compound & symmetry & system & theory & remark & theoretical band gap [eV] & experimental value \\
\hline
Cd$_2$HgSeTe$_2$ & No. 156 & (0001) in-plane biaxial strain of -0.75% & PBEsol0 & doubtful: the run may have ended in a false, metastable or unconverged electronic or spin state & 0.00 & - \\
Y$_2$HfGeO$_7$ & No. 8 & P = 10 GPa & LDA & - & 2.37 & - \\
Ga2O3 & Ia-3 & at 20 GPa & PBE0@PBE & - & 5.36 & Ga2O3 (monoclinic, C2/m) at ambient pressure: band gap = 4.9 eV \\
CsPbI$_3$ & No. 38 & - & PBE0@PBE & doubtful: the k-mesh, or the interpolation on it, may be too coarse & 2.59 & - \\
CdTiSb$_2$ & No. 156 & - & PBE & - & 0.00 & - \\
MoS$_2$ & - & 2D sheet, biaxial in-plane strain ε = +2.4% & HSE06@PBE & - & 1.87 & - \\
WRe$_3$Se$_2$Te$_6$ & No. 156 & - & LDA & - & 0.00 & - \\
Pt2GeSi & Pmma & +2% biaxial strain in the (001) plane, other dimensions held & r²SCAN & - & 0.00 & - \\
NaBaZrBiO$_6$ & No. 216 & (001)-plane biaxial strain: +2.4%, cell clamped out of plane & HSE06@PBE & - & 2.33 & - \\
ordered Cd$_{0.75}$Hg$_{0.25}$S & No. 156 & ε_[11$\bar{2}$0] = +2%, uniaxial & PBE0@PBE & - & 2.13 & - \\
Y$_2$O$_3$ & No. 114 & (110) in-plane biaxial strain of +2.4% & HSE06@PBE & - & 4.85 & unstrained Y2O3 (Ia-3): band gap = 5.6 eV (approximate) \\
ZrMoN2 & R-3m & +3.6% shear strain between [11-20] and [0001] & PBEsol & - & 0.00 & - \\
NaY$_2$ScS$_4$ & No. 12 & ε_[010] = +1.5%, uniaxial & r²SCAN & - & 0.00 & - \\
CuAu-ordered GaAs$_{0.5}$P$_{0.5}$ & - & (001)-plane biaxial strain: +3%, cell clamped out of plane & GW (G0W0 from PBE) & - & 0.71 & unstrained GaAs0.5P0.5 (alloy, F-43m): band gap = 2.05 eV \\
MgTiS$_3$ & No. 1 & - & PBEsol & doubtful: the gap is so narrow that the bands may be crossed or inverted & 0.12 & - \\
SnGeTe2 & P4/mmm & - & AM05 & - & 0.00 & - \\
ordered W$_{0.5}$Mo$_{0.5}$Se$_2$ & No. 187 & - & GW (G0W0 from PBE) & - & 1.17 & W0.5Mo0.5Se2 (monolayer, P63/mmc): optical gap = 1.57 eV (monolayer, 300 K, photoluminescence) \\
MoReS$_3$Se & No. 187 & (0001) in-plane biaxial strain of +1% & WC & - & 0.00 & - \\
SnGe$_2$Te$_3$ & No. 71 & - & MS2 & - & 0.00 & - \\
ordered CdSe$_{0.5}$Te$_{0.5}$ & No. 156 & (0001) in-plane biaxial strain of +3% & PBE+D3 & - & 0.29 & - \\
Cd3F2Br2Cl2 & Fmmm & -1% uniaxial strain along [001] & HSE06@PBE & - & 3.34 & - \\
NaLi3C2O6 & C2/m & at 8 GPa & PBE & - & 4.40 & - \\
GePb$_2$C$_2$ & No. 160 & - & rev-vdW-DF2 & - & 0.00 & - \\
ordered ZnIn$_{0.5}$Al$_{1.5}$O$_4$ & No. 166 & P = 12 GPa & HSE06 & - & 4.90 & - \\